ScVO₄ [No. 12] by DFT (r2SCAN) -> ΔHf -3.05 eV/atom
Na₄NdSm₃Se₈ [No. 166] by r2SCAN+rVV10 -> ΔHf -1.97 eV/atom
BaCaPd4 [F-43m] by DFT (r2SCAN) -> ΔHf -0.64 eV/atom
NiRh₃ [No. 47] by DFT (r2SCAN) -> ΔHf 0.04 eV/atom
Zr₂Co [No. 62] by DFT (r2SCAN) -> ΔHf -0.17 eV/atom; vs lab value: Zr2Co (I4/mcm): formation enthalpy = -79.19 kJ/mol, or -0.2736 eV/atom (298 K, direct synthesis calorimetry)
LaPt₂Al₉ [No. 141] by DFT (r2SCAN) -> ΔHf -0.62 eV/atom
LaFe2Si [R3m] by DFT (r2SCAN) -> ΔHf -0.26 eV/atom
YTaPd₆ [No. 123] by DFT (r2SCAN) -> ΔHf -0.68 eV/atom
C₁₀H₈Cl₂HgN₂S₂ [No. 15] by r2SCAN+rVV10 -> ΔHf -0.07 eV/atom
NbPd₁₂Cu₆ [No. 148] by DFT (r2SCAN) -> ΔHf -0.17 eV/atom
Hf₂CoSb [No. 11] by DFT (r2SCAN) -> ΔHf -0.48 eV/atom
GaTi₄Se₄S₄ [No. 216] by DFT (r2SCAN) -> ΔHf -1.36 eV/atom
Pt₇Sn₃ [No. 12] by DFT (r2SCAN) -> ΔHf -0.36 eV/atom
MgNiB4 [Cmmm] by DFT (r2SCAN) -> ΔHf -0.17 eV/atom
Ag3RuF7 [Cm] by DFT (r2SCAN) -> ΔHf -1.50 eV/atom
Mn₂PdPt [No. 139] by DFT (r2SCAN) -> ΔHf -0.66 eV/atom